{"formula": "Ta4NiCu3Al4", "sg": "Amm2, no. 38", "case": "at p = 10 GPa", "xc": "PBEsol", "mean atomic volume [Å3/atom]": 13.5}
{"formula": "Sn7S5Se2", "sg": "C2/m, no. 12", "xc": "r2SCAN+rVV10", "mean atomic volume [Å3/atom]": 24.9}
{"formula": "BaSr4Ca", "sg": "Amm2, no. 38", "xc": "r²SCAN", "mean atomic volume [Å3/atom]": 56.0}
{"formula": "Ti2AsPSe8", "sg": "C2/m, no. 12", "case": "biaxially strained by -2.4% in the (001) plane", "xc": "rev-vdW-DF2", "mean atomic volume [Å3/atom]": 21.4}
{"formula": "wurtzite BeSe", "sg": "P63mc", "xc": "PBEsol", "mean atomic volume [Å3/atom]": 16.9}
{"formula": "Rh2CoPb", "sg": "I4/mmm, no. 139", "xc": "PET-OMat-S (machine-learned potential)", "mean atomic volume [Å3/atom]": 15.6}
{"formula": "Pb2FeNbO6", "sg": "Fm-3m", "case": "+0.8% uniaxial strain along [110]", "xc": "PBEsol", "remark": "not the ground state", "mean atomic volume [Å3/atom]": 12.6}
{"formula": "Ga7N5P2", "sg": "I-4m2, no. 119", "case": "uniaxial strain ∥ [001]: +2%", "xc": "GFN1-xTB (tight binding)", "mean atomic volume [Å3/atom]": 15.7}
{"formula": "Ca2UCdO6", "sg": "Fm-3m, no. 225", "xc": "SCAN+rVV10", "mean atomic volume [Å3/atom]": 15.0}
{"formula": "HfTiMo2O10", "sg": "P-1, no. 2", "case": "uniaxial strain ∥ [001]: +1.6%", "xc": "SevenNet-l3i5 (machine-learned potential)", "mean atomic volume [Å3/atom]": 16.6}
{"formula": "SiP2O7 (silicon diphosphate)", "sg": "P63/m, no. 176", "case": "biaxially strained by -1% in the (0001) plane", "xc": "PBEsol", "mean atomic volume [Å3/atom]": 11.5, "experiment": "unstrained SiP2O7 (P21/c): volume = 11.01 Å³/atom (diffraction)"}
{"formula": "InGa3P2Sb2", "sg": "I-4m2, no. 119", "xc": "r²SCAN", "mean atomic volume [Å3/atom]": 25.9}
{"formula": "Ag3PS4", "sg": "Pmn21", "case": "-2.4% uniaxial strain along [010]", "xc": "PET-OMat-S+D3(BJ) (machine-learned potential)", "mean atomic volume [Å3/atom]": 20.5, "experiment": "unstrained Ag3PS4 (Pmn21): volume = 21.32 Å³/atom (diffraction)"}
{"formula": "CrB-type tungsten monoboride", "case": "biaxially strained by +1.2% in the (001) plane", "xc": "r²SCAN", "mean atomic volume [Å3/atom]": 10.5, "experiment": "unstrained WB (I41/amd): volume = 10.27 Å³/atom (diffraction)"}
{"formula": "Ti2W3Ni", "sg": "C2, no. 5", "case": "at p = 8 GPa", "xc": "r²SCAN", "mean atomic volume [Å3/atom]": 14.9}
{"formula": "Sr2Ag2PSb", "sg": "P-6m2, no. 187", "case": "biaxially strained by +3% in the (10-10) plane", "xc": "HSE12s+SOC", "mean atomic volume [Å3/atom]": 27.3}
{"formula": "IrRh6In", "sg": "P4/mmm, no. 123", "xc": "r2SCAN+SOC", "mean atomic volume [Å3/atom]": 14.5}
{"formula": "BaPtGe", "sg": "P213, no. 198", "case": "biaxially strained by -2% in the (001) plane", "xc": "PBEsol", "mean atomic volume [Å3/atom]": 25.1, "experiment": "unstrained BaPtGe (P213): volume = 25.59 Å³/atom (diffraction)"}
{"formula": "Pd5Ag2Te", "sg": "I4mm, no. 107", "xc": "HSE06", "mean atomic volume [Å3/atom]": 16.6}
{"formula": "Ti2CoIrGe2", "sg": "Pmc21", "xc": "r2SCAN+rVV10", "mean atomic volume [Å3/atom]": 14.3}
{"formula": "MgSb2O6 (magnesium antimonate)", "sg": "P-421m, no. 113", "xc": "r²SCAN", "mean atomic volume [Å3/atom]": 11.5, "experiment": "MgSb2O6 (P42/mnm): volume = 10.97 Å³/atom (diffraction)"}
{"formula": "MnFe2Pt", "sg": "I-4m2", "xc": "PBEsol", "remark": "not the ground state", "mean atomic volume [Å3/atom]": 11.6}
{"formula": "rock-salt yttrium monoarsenide", "xc": "PBEsol", "mean atomic volume [Å3/atom]": 23.8, "experiment": "volume = 24.21 Å³/atom (diffraction)"}
{"formula": "Ge3Si4C3", "sg": "Cm, no. 8", "case": "at p = 12 GPa", "xc": "PET-OMAD-S (machine-learned potential)", "mean atomic volume [Å3/atom]": 13.0}